Crystal; Space group; lab value; Method; Result
NiAs-type MnSe; -; MnSe (Fm-3m): formation enthalpy = -156 kJ/mol (give or take 0.054, at 298 K, by Knudsen effusion); r2SCAN meta-GGA; heat of formation -0.93 eV per atom
AuAlBr₄; P-42c; -; r2SCAN meta-GGA; net magnetization 0.00 μB/atom
Rb₂Ge₂O₅; R32; -; r2SCAN+rVV10; decomposition energy (negative if stable) 30 meV per atom
BaLaBiSeS₃; Pnma; -; r2SCAN, of the electrons alone, at long wavelengths; "index of refraction 2.750; birefringence 0.197"
LiBaAs; P-6m2; -; r2SCAN+rVV10, averaged at 300 K; average effective mass of holes 0.28 m₀
RaCuSeF; P4/nmm; -; r2SCAN+rVV10; "volumetric mass density 7.54 g cm⁻³; decomposition energy (negative if stable) -18 meV per atom; cohesive energy (E_coh) 4.54 eV per atom"
CaC6; R-3m; -; phonons alone in r2SCAN, at 300 K; electron mean free path λ at room temperature (r2SCAN) 7.5 nm
MgGa₂Ge₂O₈; P2₁; -; r2SCAN meta-GGA; "volumetric mass density 4.43 g cm⁻³; cohesive energy (E_coh) 4.97 eV per atom"
LaPdO₂; P4/mmm; -; r2SCAN meta-GGA; net magnetization 0.00 μB/atom
Cs₃TlF₄; Pm-3m; -; HSE06 hybrid DFT; "calculated minimum direct band gap 5.99 eV; volumetric mass density 5.28 g cm⁻³; decomposition energy (negative if stable) 29 meV per atom"
NbGeAs; P4/nmm; -; r2SCAN meta-GGA; average volume per atom 17.0 Å3/atom
1T-TaS₂; -; TaS2 (phase not stated): formation enthalpy = -84.6 kcal/mol (298 K); vdW-DF3-opt2; heat of formation -1.12 eV per atom